r2SCAN gives tetragonal Au2PtSc (P4/mmm) a volume of 17.2 Å³/atom.
GLLB-SC predicts that tetragonal Cd4Se5Zn (I-4) has a theoretical smallest direct gap of 1.486 eV.
r2SCAN predicts that tetragonal Al4BP5 (I-4m2) (at the lattice parameters of Ga4BP5) has an elastic constant C33 of 181.0 GPa, an elastic constant C44 of 72.96 GPa, a Poisson's ratio (Hill average) of 0.263, a longitudinal speed of sound in a polycrystal of 8.626 km/s, a transverse speed of sound in a polycrystal of 4.895 km/s and an elastic Debye temperature of 614.0 K.
TASK predicts that tetragonal CdMgO4Zn2 (I-4m2) has a mean electron effective mass of 0.26 m_e.
Hartree-Fock gives cubic perovskite F3NiTl ((110)-plane biaxial strain: +1%) a largest spin moment on one atom of 1.919 μB.
r2SCAN predicts that monoclinic O6RuSb2Ti (C2/m) has a volume of 12.8 Å³/atom.
rVV10 predicts that SrCaSCl2 (P2/m) has a mean electron effective mass of 0.70 m_e.
PBEsol+D3(BJ) predicts that rhombohedral Cl6CsI (R-3) ((0001)-plane biaxial strain: -3%) has a volume of 26.0 Å³/atom.
HSE06+D3 predicts that alpha-N (Pa-3) (under 8 GPa pressure) has a volume of 13.3 Å³/atom.
WC predicts that MnPd (P4/mmm) (at 3 GPa) (remark: not the ground state) has a net magnetic moment of 2.18 μB/atom.
PBEsol gives K2PdHg2Cl8 (C2/m) (+3% biaxial strain in the (100) plane) a theoretical band gap of 1.80 eV.
HSE06 gives tetragonal Al2CaS4 (I422) (uniaxial strain ∥ [100]: +1.6%, transverse dimensions constant) a mean electron effective mass of 0.47 m_e.
PBEsol gives Heusler Co2FeGa a density of states within about 0.2 eV of the Fermi level of 0.292 states/eV per atom, a mean Fermi velocity of 5.826 10⁵ m/s, a spin polarisation near the Fermi level of 48.39 % and a largest spin moment on one atom of 2.720 μB.
PBEsol gives rhombohedral CsGd4Rb3S8 (R-3m) an elastic constant C33 of 80.31 GPa, an elastic constant C44 of 25.87 GPa, a largest spin moment on one atom of 6.928 μB, a Poisson's ratio (Hill average) of 0.251, a longitudinal speed of sound in a polycrystal of 4.070 km/s and a transverse speed of sound in a polycrystal of 2.346 km/s.
PBEsol predicts that CdGeTeO6 (P-31c) has a formation energy of -1.39 eV/atom.
rev-vdW-DF2 gives Bi6SeTe8 (P3m1) a formation energy of -0.24 eV/atom.
r2SCAN gives tetragonal Al2Nb3 (P4/mbm) (under 5 GPa pressure) a volume of 16.6 Å³/atom.
PBEsol gives orthorhombic Cu2Gd (Imma) ((001)-plane biaxial strain: +1.5%) a lattice constant a of 4.343 Å, a lattice constant b of 6.857 Å, a lattice constant c of 7.091 Å, a density of 8.944 g/cm³, a mean distance to the nearest neighbour of 2.628 Å and a shortest distance from Cu to its first shell of neighbours of 2.473 Å. As measured, Cu2Gd (orthorhombic, distorted AlB2-type, Imma) has a = 4.32, b = 6.858, c = 7.33 Å (diffraction, on the paper's own axes).
r2SCAN predicts that rhombohedral GeNi3PdSi3 (R3) (+2% [11-20] uniaxial strain) has a lattice constant c of 8.153 Å, a density of 7.356 g/cm³, a mean distance to the nearest neighbour of 2.383 Å, a shortest distance from Pd to its first shell of neighbours of 2.461 Å, a longest distance from Pd to its first shell of neighbours of 2.923 Å and a mean transverse strain of -0.785 %.
DD-RSH-CAM gives monoclinic C2H2N6O4 (P21/c) a theoretical smallest direct gap of 7.396 eV.
non-SCC DFTB (tight binding) gives moganite (O2Si) a volume of 12.5 Å³/atom. In the lab, it shows a volume of 12.67 Å³/atom (298 K, diffraction).
r2SCAN gives tetragonal Hg2Y3 (P4/mmm) (under 6 GPa pressure) a volume of 25.0 Å³/atom.
r2SCAN predicts that La2Rh4PdBi3 (P-4m2) has a bulk modulus of 107 GPa.
r2SCAN+D3(BJ) gives orthorhombic CS2 (Cmce) a volume of 25.7 Å³/atom.
LDA gives rhombohedral COSe (R3m) ((10-10)-plane biaxial strain: +3%) (remark: doubtful) a hole mass (harmonic mean over directions) of 1.892 m_e.
HSE06 gives BaHfSb2O8 (C2/m) a volume of 17.5 Å³/atom.
PBEsol+SOC predicts that triclinic C14H22CuN4 (P-1) (under 0.5 GPa pressure) (remark: doubtful) has a hole mass (harmonic mean over directions) of 6.961 m_e.
PET-OMat-S (machine-learned potential) gives tetragonal Ag3Ni3Sn2 (P4mm) ((001)-plane biaxial strain: -3.6%) (remark: doubtful: it relaxed to a cell whose proportions differ from the given one's by over 8%) a volume of 15.8 Å³/atom.
HSE06+BSE gives tetragonal AlB4N5 (I-4) a refractive index at 589 nm with excitons of 2.172.
HSE06 predicts that hexagonal-diamond Ge (P63/mmc) (+4.5% biaxial strain in the (11-20) plane) has an energy relative to the unstrained cell of 46.93 meV/atom and a mean in-plane stress, positive in tension of 6.568 GPa.
PET-OMAD-S (machine-learned potential) gives hexagonal Cd15Pt (P-6m2) a lowest optical phonon at the zone centre (negative if imaginary) of 38.31 cm⁻¹.
HSE06 predicts that rhombohedral O6Sc2SnZn (R3) (remark: doubtful: it includes the strain energy of another functional's geometry) has a formation energy of -2.66 eV/atom.